{"formula": "monoclinic K4Ba10CuNb15O50", "sg": "P2/m, No. 10", "xc": "r²SCAN", "cell volume per atom [A^3/atom]": 14.6}
{"formula": "trigonal Mn2O3", "sg": "P-31c, No. 163", "xc": "r2SCAN+U", "computed bandgap [eV]": 1.21, "experimental value": "Mn2O3 (ζ, perovskite, P-1): band gap 0.45 eV (direct)"}
{"formula": "trigonal Ti4Be2C5", "sg": "P-3m1, No. 164", "case": "(01-13) surface plane", "xc": "r²SCAN", "surface energy γ [J/m²]": 1.78}
{"formula": "hexagonal MgZn3O4", "sg": "P63mc, No. 186", "xc": "an optimally tuned hybrid with spin-orbit coupling", "computed bandgap [eV]": 4.16, "experimental value": "MgZn3O4 (alloy, P63mc): band gap 3.83 eV (film, optical absorption)"}
{"formula": "hexagonal CuV3O9", "sg": "P-6c2, No. 188", "xc": "r²SCAN", "ρ_calc [g/cm3]": 2.75, "E_compound − E_competing phases [meV/atom]": 93, "E_coh [eV/atom]": 5.39}
{"formula": "tetragonal LiLa2FeO6", "sg": "I-42m, No. 121", "xc": "r2SCAN+U", "remark": "the magnetic order is undecided", "maximum local moment m_max [Bohr magnetons]": 2.42, "μ_0M [T]": 0.24, "min(E_non-FM) − E_FM [meV per magnetic atom]": 0.0}
{"formula": "Fe2TiSi", "sg": "Fm-3m", "case": "gap: G0W0, wavelength: 589, thickness: 500", "xc": "an independent-particle absorption spectrum (r2SCAN, shifted to G0W0's gap)", "computed optical absorption edge minus bandgap [eV]": 0.06, "refractive index at 589 nm": 5.93, "birefringence at 589 nm": 0.000}
{"formula": "tetragonal La2SnO2Cl", "sg": "P4/nmm, No. 129", "xc": "r2SCAN+rVV10", "cell volume per atom [A^3/atom]": 21.2}
{"formula": "rhombohedral MgCr2O7", "sg": "R-3m, No. 166", "xc": "r²SCAN", "ρ_calc [g/cm3]": 2.18, "E_compound − E_competing phases [meV/atom]": 8, "E_coh [eV/atom]": 4.89}
{"formula": "orthorhombic Hf2Sb", "sg": "Pnnm, No. 58", "case": "neutral V_{Hf} defect, Hf-rich growth conditions", "xc": "r²SCAN", "E_f [eV]": 1.68}
{"formula": "rhombohedral AlO(OH)", "sg": "R3m, No. 160", "xc": "vdW-DF-cx", "net magnetic moment μ [μ_B/atom]": 0.00}
{"formula": "tetragonal NdBiO3", "sg": "P4/nmm, No. 129", "xc": "r2SCAN+U", "ρ_calc [g/cm3]": 7.85, "E_compound − E_competing phases [meV/atom]": 56}
{"formula": "orthorhombic Y2BeSi", "sg": "Amm2, No. 38", "case": "(001) surface plane", "xc": "r²SCAN", "surface energy γ [J/m²]": 0.89}
{"formula": "orthorhombic MnTi4SnO12", "sg": "Cmmm, No. 65", "xc": "r2SCAN+U", "heat of formation [eV/atom]": -2.80}
{"formula": "hexagonal KNbO2", "sg": "P-62m, No. 189", "xc": "r²SCAN", "G-modulus [GPa]": 74, "elastic modulus (E) [GPa]": 186}
{"formula": "SrCuAuO4", "sg": "C2/c", "case": "(010) surface, slab: large", "xc": "the study of adsorption in HSE06 (starting from r2SCAN's structures)", "HSE06 adsorption energy of OH [eV]": 0.73}
{"formula": "triclinic LiBa2Mg2Al5N8", "sg": "P-1, No. 2", "xc": "HSE", "cell volume per atom [A^3/atom]": 12.4}
{"formula": "rhombohedral KZr3O2N2", "sg": "R-3m, No. 166", "xc": "r²SCAN", "G-modulus [GPa]": 92, "elastic modulus (E) [GPa]": 231}
{"formula": "tetragonal LaSbSe", "sg": "P4/nmm, No. 129", "xc": "r2SCAN+rVV10", "surface energy γ of the lowest-energy face in its most stable termination [J/m²]": 0.65, "electron work function for the energetically most favorable surface orientation and termination [eV]": 4.95}
{"formula": "trigonal TlGeVO5", "sg": "P31, No. 144", "xc": "r2SCAN+rVV10", "ρ_calc [g/cm3]": 5.06, "E_compound − E_competing phases [meV/atom]": 99, "E_coh [eV/atom]": 5.14}
{"formula": "hexagonal Ba3In2Sn2Br2", "sg": "P63/mmc, No. 194", "xc": "r2SCAN+rVV10", "cell volume per atom [A^3/atom]": 35.1}
{"formula": "cubic Na3Al2V3O12", "sg": "Ia-3d, No. 230", "xc": "r²SCAN", "heat of formation [eV/atom]": -2.72}
{"formula": "triclinic TaReO6", "sg": "P1, No. 1", "xc": "r²SCAN", "ρ_calc [g/cm3]": 7.09, "E_coh [eV/atom]": 6.33}
{"formula": "Sr4SiTeSe", "sg": "Pnma", "case": "(001) surface", "xc": "the study of adsorption in HSE06+D4 (starting from r2SCAN+rVV10's structures)", "remark": "at this coverage", "H adsorption energy (HSE06+D4) [eV]": -0.31}